Task: estimate the optB86b-vdW result for TeOBrCl<sub>3</sub> (P1).
Answer: volume 27 Å^3/atom

Task: estimate the r²SCAN result for Nb3Co6Ga2Si (Immm).
Answer: highest magnetic moment on any atom 1.27 μ_B, saturation magnetization 0.53 T, magnitude of the spin polarization at the Fermi level 100 % and ferromagnetic stabilization energy relative to the lowest competing magnetic order 132 meV per magnetic atom

Q: What does r²SCAN give for CsTlO<sub>2</sub> (C2/c)?
A: The crystallographic density D<sub>x</sub> is 6.90 g/cm3, the energy relative to competing phases is -15 meV atom⁻¹ and the atomization energy per atom is 3.19 eV per atom.

Q: What does LDA give for Th<sub>4</sub>Pa<sub>3</sub>Ru<sub>3</sub> (P6<sub>3</sub>mc)?
A: The calculated E<sub>g</sub> is 0.0 eV.

Task: estimate the r²SCAN result for RbNa2NiO2 (I4/mmm).
Answer: formation energy per atom -1.2 eV per atom

Task: estimate the r²SCAN result for LaIrSi<sub>2</sub> (Cmcm).
Answer: compression modulus 128 GPa

Q: What does GGA-PBE give for LiB<sub>7</sub> (Cmmm)?
A: The volume is 8 Å^3/atom.

Experiment gives CdTe (F-43m) a volume of 34.01 Å³/atom (diffraction).
Task: estimate the r2SCAN+rVV10 result for CdTe (cadmium telluride) (P-3m1).
Answer: volume 34 Å^3/atom

Task: estimate the LDA against the same mixture result for Rb<sub>2</sub>MoSe<sub>4</sub> (Pnma) (compare: mixture).
Answer: LDA decomposition energy (compound minus competing-phase mixture) 58 meV atom⁻¹

Task: estimate the r2SCAN+rVV10 result for TlCrCl3 (C2/c).
Answer: total magnetic moment per atom 0.0 μB per atom

Q: What does r²SCAN give for ThTcB<sub>4</sub> (Cmmm)?
A: The crystallographic density D<sub>x</sub> is 9.29 g/cm3, the energy relative to competing phases is -48 meV atom⁻¹, the atomization energy per atom is 6.80 eV per atom and the DOS(E<sub>F</sub>) is 0.19 per eV per atom.

Q: What does r²SCAN give for Mg<sub>3</sub>ZrCu<sub>2</sub>Hg<sub>2</sub> (P4mm)?
A: The modulus of rigidity is 36.3 GPa and the Young's modulus E is 94 GPa.

Task: estimate the r²SCAN result for La<sub>2</sub>Al<sub>3</sub>I<sub>12</sub>Cl<sub>3</sub> (R3).
Answer: formation energy per atom -1.4 eV per atom

Q: What does GGA-PBE give for Mg<sub>2</sub>Ta<sub>2</sub>Os<sub>3</sub>Pt (P4<sub>2</sub>/mcm)?
A: The crystallographic density D<sub>x</sub> is 15.50 g/cm3, the energy relative to competing phases is 28 meV atom⁻¹, the atomization energy per atom is 6.62 eV per atom and the DOS(E<sub>F</sub>) is 0.17 per eV per atom.

Task: estimate the r²SCAN result for PdS2O7 (P21/c).
Answer: highest magnetic moment on any atom 1.40 μ_B, saturation magnetization 0.00 T and ferromagnetic stabilization energy relative to the lowest competing magnetic order -9 meV per magnetic atom

Q: What does r2SCAN+rVV10 give for AgIn<sub>3</sub>Sb<sub>2</sub>Te<sub>2</sub> (Cm)?
A: The modulus of rigidity is 16 GPa and the Young's modulus E is 43 GPa.

Experimentally, RuSbTe (P21/c) has a density of 8.87 g/cm³ (arsenopyrite type, 298 K, X-ray density).
Q: What does r²SCAN give for arsenopyrite-type RuSbTe?
A: The crystallographic density D<sub>x</sub> is 8.70 g/cm3 and the atomization energy per atom is 4.06 eV per atom.

Measurements on YBO3 (monoclinic pseudo-vaterite, C2/c) find a bulk modulus of 164 GPa (high-pressure powder XRD).
Task: estimate the r²SCAN result for YBO<sub>3</sub> (yttrium borate) (Cm) (nonmagnetic calculation).
Answer: compression modulus 162 GPa

Task: estimate the GGA-PBE result for PN2H (P212121).
Answer: calculated E<sub>g</sub> 4.9 eV

Task: estimate the GGA-PBE result for BiNp<sub>2</sub>O<sub>2</sub> (I4/mmm).
Answer: crystallographic density D<sub>x</sub> 11.74 g/cm3, energy relative to competing phases -121 meV atom⁻¹, atomization energy per atom 5.82 eV per atom and DOS(E<sub>F</sub>) 1.93 per eV per atom

Q: What does HSE06 give for RbLiSiF6 (P312)?
A: The calculated min. direct gap is 9.38 eV.

Task: estimate the r²SCAN result for Ho3Pd4Ge4 (Immm).
Answer: crystallographic density D<sub>x</sub> 9.94 g/cm3, energy relative to competing phases -8 meV atom⁻¹ and DOS(E<sub>F</sub>) 0.58 per eV per atom

Task: estimate the HSE06 result for CsAuS<sub>3</sub> (C2/m).
Answer: calculated E<sub>g</sub> 2.2 eV

Q: What does r²SCAN give for W<sub>3</sub>B (Pnma) (nonmagnetic calculation)?
A: The crystallographic density D<sub>x</sub> is 17.55 g/cm3, the atomization energy per atom is 7.62 eV per atom and the DOS(E<sub>F</sub>) is 0.46 per eV per atom.